With PBEsol, we obtain for MgCd3Te4 (Cm, No. 8) a V/N of 34 Å^3/atom. Calculations on Te2As2S (C2/m) with HSE06+D3(BJ) yield a V/N of 24 Å^3/atom. Calculations on CsVCl6 (F-43m, No. 216) with HSE06 yield a V/N of 35 Å^3/atom. With PBEsol, we obtain for Cs2Rb3CuSb2 (R3m) a V/N of 40 Å^3/atom. With PET-OMAD-S (machine-learned potential), we obtain for TaAlSi (P3212) a V/N of 15 Å^3/atom. With HSE12s, we obtain for PbGe2Se3 (Cmcm, No. 63) a V/N of 25 Å^3/atom. With PBEsol, we obtain for CaAg2Sn (Pmmn, No. 59) a V/N of 21 Å^3/atom. Calculations on Cd2TaNbO7 (Cm, No. 8) with WC yield a V/N of 15 Å^3/atom. Calculations on Sr2Bi3 (Pnna) with PET-MAD-S 1.6 (machine-learned potential) yield a V/N of 36 Å^3/atom. Measurements on it find a volume of 35.03 Å³/atom (diffraction). Calculations on Li4BaBi2 (C2/m, No. 12) with r2SCAN yield a V/N of 26 Å^3/atom. Calculations on Al4In2PSb5 (Aem2) with MACE-MPA-0+D3(BJ) (machine-learned potential) yield a V/N of 29 Å^3/atom. With PBEsol, we obtain for YAgTeS (Cmm2) a V/N of 24 Å^3/atom. With vdW-DF3-opt1, we obtain for Sn2GeSSe5 (Cm, No. 8) a V/N of 24 Å^3/atom. Calculations on Ba2LaN2 (C2/m, No. 12) with vdW-DF2 yield a V/N of 29 Å^3/atom. With SevenNet-0 (machine-learned potential), we obtain for γ-ZrH a V/N of 13 Å^3/atom. Experiment gives it a volume of 13.01 Å³/atom (diffraction). Calculations on GdCd3 (P63/mmc, No. 194) with r2SCAN yield a V/N of 24 Å^3/atom. Calculations on SrInGaS4 (I222, No. 23) with HSE06 yield a V/N of 25 Å^3/atom. With ωB97X, we obtain for MgSiSbAs (I212121, No. 24) a V/N of 27 Å^3/atom. Calculations on Zr4VIrGa2 (I4/mmm, No. 139) with r2SCAN yield a V/N of 18 Å^3/atom. Calculations on LuInI6 (C2, No. 5) with PBEsol+D3 yield a V/N of 38 Å^3/atom. Calculations on Sc6Sn2N (Fm-3m, No. 225) with PET-MAD-S 1.6 (machine-learned potential) yield a V/N of 20 Å^3/atom. Calculations on Ru3Pt2Ag (Cm, No. 8) with PET-OMat-S (machine-learned potential) yield a V/N of 15 Å^3/atom. With MACE-MPA-0+D3(BJ) (machine-learned potential), we obtain for LaS2 (Immm) a V/N of 26 Å^3/atom. In the lab, LaS2 (Pnma) shows a volume of 22.93 Å³/atom (diffraction). Calculations on Nb3AgHg (Fmm2) with HISS yield a V/N of 18 Å^3/atom.